## Cs2Al2As2S [#12], external pressure of 4 GPa
B3LYP results
volume per atom: 27.8 Å^3/atom

## Ga3NPSb [#156], external pressure of 4 GPa
HSEsol results
calculated VBM–CBM gap: 0.00 eV

## Ga3AlPAs3 [#25], (001)-plane biaxial strain: +1.5%, cell clamped out of plane
r2SCAN+D4 results
lowest zone-center optical phonon frequency (negative if imaginary): 78.49 1/cm
mean electronic dielectric constant ε∞: 10.28
directionally averaged long-wavelength refractive index: 3.206

## CsKLi2Se2 [P4mm]
r2SCAN results
me*: 0.32 mₑ

## CaHfN2 [#166]
ωB97X results
calculated minimum direct band gap: 7.018 eV

## GaAs [I4mm]
r2SCAN results
electronic density of states near the Fermi level (within about 0.2 eV): 0.378 states/eV per atom
average Fermi velocity: 8.626 10⁵ m/s
polarization-averaged intraband plasma energy: 6.623 eV
in-plane Drude plasma frequency: 7.780 eV
unscreened plasma frequency along c: 3.245 eV
(ρλ)_avg over directions: 11.44 10⁻¹⁶ Ω m²

## Co2Pt2IrAl [#99]
HSE06 results
ΔHf: -0.47 eV atom⁻¹

## Ru7Rh2 [#162]
HSE06 results
lowest zone-center optical phonon frequency (negative if imaginary): 119.9 1/cm

## Ta3N2 [#167]
rSCAN results
volume per atom: 12.3 Å^3/atom

## Pb5Se4Te [#166], +2% (0001) biaxial strain
HSE06 results
εzz (z normal to the (0001) plane): -2.021 %

## BaAsF [#63], +2% (001) biaxial strain
r2SCAN results
longest center-to-vertex distance in the F coordination polyhedron: 2.704 Å
εzz (z normal to the (001) plane): -0.688 %

## Ca2Pd3Ga [#166]
MS-B86bl results
ΔHf: -0.77 eV atom⁻¹

## TaRuP [#216]
HSE03 results
calculated minimum direct band gap: 2.080 eV

## K2NaLiSSe [Pmm2], +1% biaxial strain in the (100) plane, other dimensions held
r2SCAN+D3(BJ) results
calculated minimum direct band gap: 3.179 eV

## LaLuScCd3 [I4/mmm]
r2SCAN results
electronic density of states near the Fermi level (within about 0.4 eV): 0.865 states/eV per atom

## zinc-blende ZnS [F-43m], +6.75% shear strain between [110] and [001]
BLYP+D3(BJ) results
remark: without LO-TO splitting
highest phonon wavenumber at q = 0 (without LO–TO splitting): 282 1/cm
measured: unstrained ZnS (F-43m): highest zone-centre phonon = 276.9 cm⁻¹ (inelastic neutron scattering at room temperature)

## TaMo2 [#67]
HSE06 results
calculated VBM–CBM gap: 0.00 eV

## Mg2ZnCd3Se3Te3 [Cm]
LDA results
me*: 0.08 mₑ

## AuAs [#164]
rev-vdW-DF2 results
calculated VBM–CBM gap: 0.00 eV

## NiCr2SnO6 [R3]
PBEsol results
magnetic moment: 0.40 μB/atom

## CsScSeTe [#160]
r2SCAN results
mh* (harmonic average over directions): 0.370 mₑ

## CsRbCd2P2 [#99], -1.6% (001) biaxial strain
PBEsol0+SOC results
lowest zone-center optical phonon frequency (negative if imaginary): 64.24 1/cm

## C15 TiCo2, +1% (110) biaxial strain
MS-PBEl results
electronic density of states near the Fermi level (within about 0.2 eV): 1.375 states/eV per atom
E_strain: 2.865 meV atom⁻¹
⟨σ∥⟩ (tension positive): 4.097 GPa

## Sn3SeS5 [R3]
HSE06+D3(BJ) results
ΔHf: -0.59 eV atom⁻¹

## HfPt3S8 [P-3m1]
r2SCAN+rVV10 results
me*: 0.60 mₑ

## CdHgZn2S4 [R3m]
r2SCAN results
volume per atom: 22.5 Å^3/atom

## Rb2InBiI6 [#148], -2.4% (11-20) biaxial strain
PBEsol results
remark: without LO-TO splitting
highest phonon wavenumber at q = 0 (without LO–TO splitting): 113 1/cm

## Cs2KCuF6 [Fm-3m]
HSE12 results
volume per atom: 18.2 Å^3/atom

## ScGaAl2N4 [#156], external pressure of 1.5 GPa
r2SCAN results
volume per atom: 11.6 Å^3/atom

## Pt3Au6ZnHg2 [#35], +1% (100) biaxial strain
HSE06 results
electronic density of states near the Fermi level (within about 0.4 eV): 0.255 states/eV per atom
E_strain: 1.093 meV atom⁻¹
⟨σ∥⟩ (tension positive): 0.899 GPa

## Be2CuInTe4 [#121]
LDA results
remark: doubtful
mean electronic dielectric constant ε∞: 9.960
directionally averaged long-wavelength refractive index: 3.156

## Li2NaInCl6 [#146], -2.4% (10-10) biaxial strain
r2SCAN results
lowest zone-center optical phonon frequency (negative if imaginary): 89.76 1/cm